First-principles data

When a substitutional Cl impurity at the Se site (6-fold site) in Sb$_4$Se$_3$Te$_3$ (space group C2/m) (16.7% Cl doping) is calculated with DFT-LDA, the theoretical energy gap between occupied and unoccupied states is 0.000 eV.
When a neutral I vacancy in KO4I (space group I41/a) (24-atom cell) is calculated with DFT (PBE), the mean radial shift ⟨Δr⟩ of the defect's first neighbours (negative if inward) is -0.475 angstrom and the maximum host-atom displacement is 1.346 angstrom.
We ran PBE+D3 on a neutral missing Ga atom (site 3 of 4) in Ga$_4$InP$_5$ (space group Cm) (simulation box of 30 atoms) (remark: doubtful) and found that its net spin magnetic moment per cell is 0.998 Bohr magnetons.
When In substituting for Cd in NaCdP (space group P63mc) (1 in 8) is calculated with PW91 (remark: doubtful: the moment doesn't fit the electron count, so bands are partly filled on this k-mesh), the net spin magnetic moment per cell is 0.556 Bohr magnetons and the largest local spin magnetic moment μ$_{spin}$ is 0.179 Bohr magnetons.
When neutral H in an interstitial position in Ni$_2$SbTe$_2$ (space group P6$_3$/mmc) (30-atom simulation cell, with respect to the elemental phases) is calculated with SevenNet-0 (machine-learned potential) (remark: doubtful: it includes the strain energy of another functional's geometry), the E$_{form}$ is 0.87 eV.
When the (110) MnZn surface (space group Pm$\bar{3}$m) (6.2 Å slab) is calculated with DFT (PBEsol), the average nearest-neighbor distance is 2.547 angstrom, the separation of the film's two opposite outermost atomic planes is 4.335 angstrom and the separation of the closest pair of atoms is 2.545 angstrom.
We ran DFT (PBE) on ScTaO4 (space group Cmmm) and found that its formation energy is -3.16 eV atom⁻¹.
When CoFe (space group Cmme) is calculated with EAM (force field), the volume is 11.4 Å³ per atom. Measurements on CoFe (Pm-3m) find a volume of 11.66 Å³/atom (diffraction).
When PbSnTa$_6$ (space group Pm$\bar{3}$) is calculated with WC (remark: doubtful: it includes the strain energy of another functional's geometry), the ΔE$_{mix}$ vs. Pm$\bar{3}$n Ta$_3$Sn and Pm$\bar{3}$n Ta$_3$Pb is 0.174 meV/atom.
When a sheet of SiGeS2Se2 is calculated with DFT (PBEsol) (remark: doubtful: the k-mesh, or the interpolation on it, may be too coarse), the work function is 5.47 eV.
We ran DFT (PBE) on the (0001) surface of Pt2Ni (space group P-3m1) (12.9 Å film) and found that its net magnetic moment μ is 0.52 Bohr magnetons per atom.
We ran DFT (PBE) on the (100) GeMoSi surface (space group Pmn2$_1$) (6.8 Å slab) and found that its theoretical VBM–CBM gap is 0.00 eV.
When the (100) Bi$_2$Pd surface (space group I4/mmm) (5.0 Å slab) is calculated with PET-OMat-S (machine-learned potential), the γ$_{surf}$ is 0.51 J m⁻².
We ran DFT (PBE) on a neutral B interstitial in ThCr2Si2-type BaPd2As2 (space group I4/mmm) (25-atom cell) and found that its maximum host-atom displacement is 0.508 angstrom.
When Cs2Te3 (space group Cmc21) is calculated with DFT (PBE), the volume is 47.4 Å³ per atom.
We ran DFT (PBE) on Hf$_3$O$_{12}$Pb$_4$Zr (space group I4mm) and found that its m$_e$* is 0.30 m₀.
When Ga$_2$InP$_3$ (space group P3m1) is calculated with PBEsol+D3, the theoretical minimum direct band gap is 0.982 eV.
We ran DFT (PBEsol) on Ge$_2$N$_4$Si (space group Pm) and found that its formation energy is -0.54 eV atom⁻¹.
We ran DFT (PBEsol) on a neutral missing Cu atom (site 4 of 4) in AuCu$_2$I$_3$ (space group P3m1) (36-atom simulation cell, with respect to the elemental phases) and found that its E$_{form}$ is -0.37 eV.
When a neutral Ni-on-Co antisite in CoNiAl2 (space group P21) (32-atom cell, from the pure elements) is calculated with PET-OMat-S (machine-learned potential), the E$_{form}$ is -0.47 eV.
When a neutral missing Mn atom in LaMnSi (space group P4/nmm) (simulation box of 24 atoms) is calculated with DFT (PBEsol), the mean radial shift ⟨Δr⟩ of the defect's first neighbours (negative if inward) is -0.294 angstrom and the maximum host-atom displacement is 0.396 angstrom.
We ran DFT (PBE) on a neutral C interstitial in WRuN2 (space group P3m1) (32-atom cell, from the pure elements) and found that its E$_{form}$ is 4.98 eV.
We ran DFT-LDA on 1T-PtSe$_2$ (space group P$\bar{3}$m1) and found that its near-Fermi-level density of states (DOS, window half-width ≈ 0.2 eV) is 0.255 states/eV per atom.
We ran hybrid DFT (HSE06) on an ultrathin sheet of AlInSeTe and found that its theoretical VBM–CBM gap is 1.36 eV.